Simulation summary

At the r2SCAN level, TiMoCN (R3m) shows an a-axis lattice constant of 3.035 angstrom, a cell parameter along the c axis of 15.10 angstrom, a ρ of 7.026 g/cm³, an average nearest-neighbour interatomic distance of 2.124 angstrom, a d<sub>min</sub>(C–first shell) of 2.110 angstrom and a longest C bond length in the first coordination shell of 2.125 angstrom.

At the r2SCAN level, ordered Sn<sub>0.5</sub>Ge<sub>2.5</sub>Pb (Pmm2) (-2.25% uniaxial strain along [001]) shows an a-axis lattice constant of 4.297 angstrom, a cell length b of 8.733 angstrom, a cell parameter along the c axis of 6.059 angstrom, a ρ of 6.546 g/cm³, an average nearest-neighbour interatomic distance of 2.570 angstrom and a d<sub>min</sub>(Pb–first shell) of 2.697 angstrom.

According to HSE06, ullmannite-type IrBiSe (+0.8% uniaxial strain along [111]) has an a-axis lattice constant of 6.315 angstrom, a ρ of 12.66 g/cm³, an average nearest-neighbour interatomic distance of 2.595 angstrom, a d<sub>min</sub>(Se–first shell) of 2.544 angstrom, a longest Se bond length in the first coordination shell of 2.734 angstrom and an average Poisson strain of -0.212 %. When unstrained IrBiSe (pyrite type, P213) is measured, a = 6.29 Å (298 K, ordered) and the density is 12.82 g/cm³ (298 K, ordered, X-ray density).

According to r2SCAN, OsSn2 (I4/mcm) has an a-axis lattice constant of 6.424 angstrom, a cell parameter along the c axis of 5.754 angstrom, a ρ of 11.96 g/cm³, an average nearest-neighbour interatomic distance of 2.810 angstrom, a d<sub>min</sub>(Os–first shell) of 2.810 angstrom and a longest Os bond length in the first coordination shell of 2.877 angstrom.

According to r2SCAN, SnPb2O4 (Pmc21) has an a-axis lattice constant of 6.591 angstrom, a cell length b of 8.820 angstrom, a cell parameter along the c axis of 8.820 angstrom, a ρ of 7.736 g/cm³ and an average nearest-neighbour interatomic distance of 2.158 angstrom.

At the PBEsol level, Ir<sub>5</sub>Fe (Pm) (at 4 GPa) (remark: doubtful: a label or description may not fit the structure that was computed) shows an a-axis lattice constant of 2.698 angstrom, a cell length b of 4.323 angstrom and a cell parameter along the c axis of 7.094 angstrom.

According to PBEsol, Cr<sub>4</sub>Al<sub>2</sub>SiC (P-6m2) (at 6 GPa) has an a-axis lattice constant of 2.701 angstrom, a cell parameter along the c axis of 28.58 angstrom, a ρ of 5.555 g/cm³, an average nearest-neighbour interatomic distance of 2.288 angstrom, a d<sub>min</sub>(Cr–first shell) of 1.911 angstrom and a longest Cr bond length in the first coordination shell of 2.701 angstrom.

At the HSE06 level, Cs<sub>2</sub>AuH<sub>5</sub> (I4mm) (-2% biaxial strain in the (001) plane) shows an a-axis lattice constant of 6.190 angstrom, a cell parameter along the c axis of 9.640 angstrom, a ρ of 4.207 g/cm³, an average nearest-neighbour interatomic distance of 2.044 angstrom, a d<sub>min</sub>(Cs–first shell) of 3.116 angstrom and a longest Cs bond length in the first coordination shell of 3.340 angstrom.

At the r2SCAN level, δ-MoN (P6<sub>3</sub>mc) (at 15 GPa) shows an a-axis lattice constant of 5.657 angstrom, a cell parameter along the c axis of 5.598 angstrom, a ρ of 9.416 g/cm³, an average nearest-neighbour interatomic distance of 2.125 angstrom, a d<sub>min</sub>(Mo–first shell) of 2.111 angstrom and a longest Mo bond length in the first coordination shell of 2.191 angstrom. Experimentally, MoN (hexagonal, N superlattice, P63mc) at ambient pressure has a = 5.725, c = 5.608 Å. Experimentally, MoN (phase not stated) at ambient pressure has a density of 9180 kg/m³, or 9.18 g/cm³.

According to PBEsol, CrPt<sub>2</sub> (I4/mmm) has an a-axis lattice constant of 2.703 angstrom, a cell parameter along the c axis of 11.47 angstrom, a ρ of 17.53 g/cm³ and an average nearest-neighbour interatomic distance of 2.623 angstrom.

According to r2SCAN, beta-ZrSi has an a-axis lattice constant of 3.774 angstrom, a cell length b of 9.945 angstrom, a cell parameter along the c axis of 3.756 angstrom, a ρ of 5.622 g/cm³, an average nearest-neighbour interatomic distance of 2.591 angstrom and a d<sub>min</sub>(Si–first shell) of 2.438 angstrom. In the lab, ZrSi (Cmcm) shows a = 3.764, b = 9.917, c = 3.748 Å (diffraction, on the paper's own axes). In the lab, ZrSi (orthorhombic) shows a density of 5.66 g/cm³.

According to HSE06+D3, ZnGa2S4 (P-3m1) has an a-axis lattice constant of 3.688 angstrom, a cell parameter along the c axis of 24.49 angstrom, a ρ of 3.834 g/cm³, an average nearest-neighbour interatomic distance of 2.281 angstrom, a d<sub>min</sub>(Ga–first shell) of 2.189 angstrom and a longest Ga bond length in the first coordination shell of 2.617 angstrom. When ZnGa2S4 (phase not stated) is measured, the density is 3.8 g/cm³ (defect chalcopyrite structure uncertain).